According to PBEsol, tetragonal PbAl₇ (P4/mmm, No. 123) (remark: without LO-TO splitting) has a highest-frequency Γ mode without LO–TO splitting of 302 1/cm. According to PBE+D3(BJ), HfTiS4 (P-3m1) (+2% biaxial strain in the (0001) plane) (remark: without LO-TO splitting) has a highest-frequency Γ mode without LO–TO splitting of 339 1/cm. Measurements on unstrained BaTiO3 (Pm-3m) find a volume of 12.86 Å³/atom (diffraction). At the PET-MAD-S 1.6 (machine-learned potential) level, cubic BaTiO₃ (Pm3̄m, No. 221) (under uniaxial strain of +0.5% in the [110] direction) shows a mean atomic volume of 13 Å^3/atom. At the LDA level, tetragonal GeHf₅N₈ (I4̄, No. 82) shows a min. optical phonon freq. at Γ (imag. as negative) of -61.29 1/cm, an average electronic part of the relative permittivity of 8.718 and a polarization-averaged long-wavelength refractive index of 2.953. At the rev-vdW-DF2 level, GeSnCl4 (C2/m) shows a formation energy per atom of -1.0 eV per atom. According to PET-OMat-S (machine-learned potential), tetragonal Fe₂CoPd (P4/mmm, No. 123) has a G_VRH of 55.84 GPa, a Young's modulus E in the Hill approximation of 148.7 GPa, a C11 of 188.2 GPa, a C12 of 93.85 GPa, a C13 of 152.5 GPa and a C33 of 218.3 GPa. According to LDA, tetragonal MnFeNi₆ (P4/mmm, No. 123) ((001) in-plane biaxial strain of -3%) has a total magnetic moment per atom of 1.2 Bohr magnetons per atom. According to r²SCAN, rhombohedral K₂TaNbO₆ (R3m, No. 160) (remark: doubtful) has a direction-averaged hole mass mh (harmonic mean) of 1.448 m0. According to PBEsol, In2CH2 (I-4m2) (on the lattice of Y2CH2) (remark: without LO-TO splitting) has a highest-frequency Γ mode without LO–TO splitting of 812 1/cm. According to r²SCAN, orthorhombic MgZn₃O₄ (Amm2, No. 38) has a lattice constant a of 3.261 angstrom, a lattice parameter b of 7.802 angstrom, a lattice parameter c of 7.785 angstrom, a density ρ of 4.769 g/cm3 and an average nearest-neighbour interatomic distance of 1.944 angstrom. At the GFN1-xTB (tight binding) level, SiGe7 (P-43m) shows a computed minimum vertical band gap of 0.192 eV. According to PBE, tetragonal Pt₃Sb (I4/mmm, No. 139) ([100], [001] shear strain component = +0.75%) has an average nearest-neighbour interatomic distance of 2.797 angstrom, a min. Pt–1NN distance of 2.795 angstrom and a largest Pt–ligand distance in the first coordination shell of 3.111 angstrom.